{"compound": "Pt7V6", "space_group": "R-3m, No. 166", "method": "r2SCAN", "remark": "doubtful", "atomic volume [Å³ per atom]": 15.5}
{"compound": "CuSb3Sn2", "space_group": "Cm, No. 8", "system": "+0.5% biaxial strain in the (001) plane", "method": "r2SCAN", "near-Fermi-level density of states (DOS, window half-width ≈ 0.4 eV) [states/eV per atom]": 0.197, "strain energy Es [meV/atom]": 0.441, "average in-plane stress (σxx + σyy)/2 (tensile > 0) [GPa]": 0.495}
{"compound": "Al6Ga2Rh", "space_group": "P-62m, No. 189", "method": "MACE-MPA-0 (machine-learned potential)", "isotropic shear modulus μ (Hill approximation) [GPa]": 19.30, "Hill Young's modulus EH [GPa]": 53.73, "elastic stiffness coefficient c11 [GPa]": 137.2, "elastic stiffness coefficient c12 [GPa]": 80.04, "elastic stiffness coefficient c13 [GPa]": 81.24, "elastic stiffness coefficient c33 [GPa]": 74.62}
{"compound": "Cu4ScZr3", "space_group": "I4/mmm, No. 139", "system": "I4/mmm order with 50% unlike pairs", "method": "PBEsol", "near-Fermi-level density of states (DOS, window half-width ≈ 0.4 eV) [states/eV per atom]": 1.103, "energy relative to the ordered P4/mmm structure [meV/atom]": 8.658}
{"compound": "C6H6Al2F2O4", "space_group": "P-1, No. 2", "method": "rVV10", "bulk elastic modulus [GPa]": 25}
{"compound": "Cu5Mo2Rh", "space_group": "Amm2, No. 38", "method": "HSE06", "calculated VBM–CBM gap [eV]": 0.00}
{"compound": "Ba5OSb2Se", "space_group": "P4/mmm, No. 123", "method": "r2SCAN", "photon energy at which the absorption coefficient reaches 10 μm⁻¹ [eV]": 1.800, "R at 589 nm [%]": 29.91, "n at 589 nm": 3.185, "extinction coefficient at 589 nm": 0.815, "n at 193 nm": 1.322, "extinction coefficient at 193 nm": 1.727}
{"compound": "BaSe3Ti", "space_group": "I4/mcm, No. 140", "method": "PBEsol+DMFT", "calculated VBM–CBM gap [eV]": 0.00, "observed": "BaSe3Ti (P31c): band gap = 0.2 eV (lowest absorption edge in polarised infrared transmission)"}
{"compound": "rock-salt BaO", "space_group": "Fm-3m", "method": "LDA", "calculated lowest direct band-gap energy E_dir [eV]": 1.756, "observed": "smallest direct gap = 3.98 eV (NaCl type, single crystal, 2 K, direct gap at X point)"}
{"compound": "Ir2Si", "space_group": "Fm-3m, No. 225", "method": "MACE-MPA-0 (machine-learned potential)", "atomic volume [Å³ per atom]": 15.1}
{"compound": "rocksalt CGe", "method": "GAM", "formation energy [eV per atom]": 1.51}
{"compound": "As4Te3", "space_group": "R-3m", "method": "rev-vdW-DF2", "atomic volume [Å³ per atom]": 26.0}
{"compound": "BNi2Rh4Ti2", "space_group": "I4/mmm, No. 139", "system": "+2% uniaxial strain along [110]", "method": "PBEsol", "atomic volume [Å³ per atom]": 12.5}
{"compound": "YRh2B2C", "space_group": "I4/mmm", "system": "at 20 GPa", "method": "PET-OMat-S (machine-learned potential)", "remark": "without LO-TO splitting", "ω_max(Γ) [cm-1]": 1389}
{"compound": "O8Si3Te", "space_group": "C2, No. 5", "method": "RS-DDH", "calculated VBM–CBM gap [eV]": 6.70}
{"compound": "Ba6BiInSb", "space_group": "P-6, No. 174", "method": "PBEsol", "near-Fermi-level density of states (DOS, window half-width ≈ 0.2 eV) [states/eV per atom]": 0.961}